Calculated properties

optB88-vdW run on Rb2ScAgBr6 (Fm-3m), +4.5% biaxial strain in the (111) plane finished: hole effective mass (harmonic mean over directions) = 0.762 m_e
HSE06@PBE run on GeSi2N4 (R3m), at 5 GPa finished: calculated lowest direct bandgap = 4.132 eV
LDA run on ordered Mg0.5Zn0.5Se (R-3m), at 1 GPa (remark: doubtful) finished: lowest ω_opt(Γ) (< 0 if imaginary) = 49.77 cm^-1
MACE-MPA-0 (machine-learned potential) run on RuCoNiSi6 (P3m1) finished: second-order elastic constant C44 = 41.80 GPa, Poisson's ratio (Hill) = 0.406, vL (polycrystal) = 6.412 km/s, polycrystalline transverse sound velocity = 2.550 km/s, Debye temperature from elastic wave velocities = 358.5 K
revPBE+D3(BJ) run on Li2SrMgP2O8 (P-3) (remark: doubtful) finished: hole effective mass (harmonic mean over directions) = 5.877 m_e
PBEsol run on Ba2TiSnO6 (Fm-3m), +0.8% biaxial strain in the (001) plane finished: strain energy = 1.520 meV per atom, mean in-plane stress σ∥ (positive = tensile) = 2.526 GPa
PBE+D3(BJ) run on VAsCl (Amm2), -1.5% biaxial strain in the (100) plane finished: magnetic moment = 0.02 Bohr magnetons per atom
PET-OMAD-S (machine-learned potential) run on WTiAl10 (P312), -3% uniaxial strain along [0001], other dimensions held finished: strain energy = 11.40 meV per atom, uniaxial normal stress (compression negative) = -7.979 GPa
PBEsol run on Mn2TiMoO7 (Cm), on the lattice of Mn2GeMoO7 finished: calculated band gap = 0.32 eV
BLYP run on ZrRuC (P-62m), +2.4% biaxial strain in the (11-20) plane (remark: doubtful) finished: strain energy = 17.00 meV per atom
GW (G0W0 from PBE) run on MgGeN2 (R-3m) finished: calculated band gap = 3.66 eV [lab value: MgGeN2 (Pna21): band gap 4.28 eV (film, optical transmittance)]
PET-OMAD-S (machine-learned potential) run on B2NP (R3m) (remark: without LO-TO splitting) finished: highest phonon wavenumber at q = 0 (without LO–TO splitting) = 995 cm^-1
LDA run on Ag3PO4 (C2/c), -2% biaxial strain in the (010) plane finished: hole effective mass (harmonic mean over directions) = 1.559 m_e
r2SCAN+rVV10 run on Pb4Al2TaNbO12 (I4/mmm) finished: calculated lowest direct bandgap = 1.451 eV
MACE-MPA-0 (machine-learned potential) run on Pb3Pt2S4Se (Cm) (remark: without LO-TO splitting) finished: highest phonon wavenumber at q = 0 (without LO–TO splitting) = 286 cm^-1
PBE run on ordered Mg0.25Cd0.5Zn0.25O (P3m1), -2.4% biaxial strain in the (10-10) plane finished: strain energy = 6.649 meV per atom, mean in-plane stress σ∥ (positive = tensile) = -3.008 GPa
r²SCAN run on ordered GeSe0.5Te0.5 (R-3m) finished: calculated band gap = 0.39 eV
PBEsol run on ordered Cd0.5Hg0.5S0.5Se0.5 (P3m1), -1% biaxial strain in the (0001) plane finished: strain energy = 1.638 meV per atom, mean in-plane stress σ∥ (positive = tensile) = -0.904 GPa
PBEsol run on NiRu3Si8 (Pm-3m), on the lattice of Co3NiSi8 finished: density of electronic states g(E) within roughly 0.4 eV on either side of the Fermi level = 0.370 states/eV per atom
MACE-MPA-0 (machine-learned potential) run on K3SbTe4 (R3c), -0.8% uniaxial strain along [11-20] (remark: doubtful) finished: strain energy = 0.061 meV per atom, uniaxial normal stress (compression negative) = -0.050 GPa
r²SCAN run on RuNi3Ge2Si2 (Pm) finished: density of electronic states g(E) within roughly 0.2 eV on either side of the Fermi level = 0.222 states/eV per atom
LDA run on ordered CsCl0.75Br0.25 (Pmmm) finished: calculated lowest direct bandgap = 4.565 eV
PBEsol run on SnSi2O6 (C2), on the lattice of TiSi2O6 finished: CBM effective mass = 0.59 m_e
PBE run on WMoAsP (Pmm2), +3% uniaxial strain along [010] finished: longest W bond length in the first coordination shell = 2.602 Å, strain averaged over the two transverse directions = -1.155 %